* ordered MoS1.5Se0.5, 2D form, in-plane strain: -2.4%, biaxial: GFN1-xTB (tight binding) theoretical band gap 1.7 eV
* AlGe2SbTe5 (space group No. 156), P3m1 configuration, 20% heteroatomic pairs: HSE theoretical band gap 0.2 eV
* ordered MgSe0.75S1.25 (space group No. 1): MACE-MPA-0 (machine-learned potential) volume per atom 22 Å³ per atom
* La2LuO6Y (space group No. 14), (001)-plane biaxial strain: +1%: MACE-MPA-0 (machine-learned potential) ΔE vs. the undeformed cell 2.203 meV atom⁻¹, average in-plane stress (tensile positive) 2.313 GPa
* ordered Sn0.25Ge0.375Si0.375 (space group No. 156), at 2 GPa: B3PW91 theoretical band gap 0.0 eV
* Hg2SeTe (space group P3m1), on the lattice of Cd2SeTe: PET-MAD-S 1.6 (machine-learned potential) min. optical phonon freq. at Γ (imag. as negative) 15.30 1/cm
* NbSSe3W (space group No. 156): r2SCAN+D3(BJ) cell parameter a 3.347 angstrom, length of lattice vector c 12.73 angstrom, calculated density 7.334 g/cc, mean nearest-neighbour distance 2.520 angstrom, distance from niobium to the closest atom in its first coordination shell 2.457 angstrom, longest center-to-vertex distance in the Nb coordination polyhedron 2.588 angstrom
* manganous iodide (MnI2), 2D form: GGA-PBEsol electron affinity (EA) 4.2 eV
* HfReS2Se2 (space group No. 156): GGA-PBE (remark: doubtful: it includes the strain energy of another functional's geometry) formation energy -0.7 eV/atom
* defect chalcopyrite HgGa2Se4 (space group I-4), +2% biaxial strain in the (001) plane: DFT-LDA theoretical band gap 0.8 eV [measured: unstrained HgGa2Se4 (I-4): band gap 1.8 eV (powder, 295 K, diffuse reflectance)]
* C5Si2TiV2 (space group No. 160), using the TiMo2Si2C5 cell parameters: optB86b-vdW electronic density of states near the Fermi level (within about 0.2 eV) 0.523 states/eV per atom, spin polarisation in the vicinity of the Fermi level 4.89 %, largest local magnetic moment (spin contribution) 0.117 μB
* Ni2GaBi (space group Pmn21), +0.75% uniaxial strain along [001]: GGA-PBE electronic density of states near the Fermi level (within about 0.2 eV) 0.613 states/eV per atom, ΔE vs. the undeformed cell 0.270 meV atom⁻¹, uniaxial tensile stress (negative in compression) 0.530 GPa
* zinc-blende CdSe (space group F-43m): optB88-vdW Poisson's ratio (Hill) 0.373, polycrystalline longitudinal elastic wave velocity vl 3.582 km s⁻¹, polycrystalline transverse sound velocity 1.613 km s⁻¹, elastic Debye temperature θD 175.0 K [measured: CdSe (P63mc): Poisson's ratio 0.37, longitudinal speed of sound 3.86 km/s (300 K), transverse speed of sound 1.54 km/s (single crystal, 300 K, piezoelectrically active shear mode), Debye temperature 181 K]
* O4PaY (space group No. 141), (001)-plane biaxial strain: +1.5%: GGA-PBEsol volume per atom 13 Å³ per atom
* MoSeTe, 2D form, uniaxial strain of +3% parallel to the shortest primitive vector, no Poisson relaxation: Stillinger-Weber (force field) (remark: without LO-TO splitting) highest phonon wavenumber at q = 0 (without LO–TO splitting) 379 1/cm
* Hg4Pt (space group No. 229): r²SCAN electronic density of states near the Fermi level (within about 0.2 eV) 0.182 states/eV per atom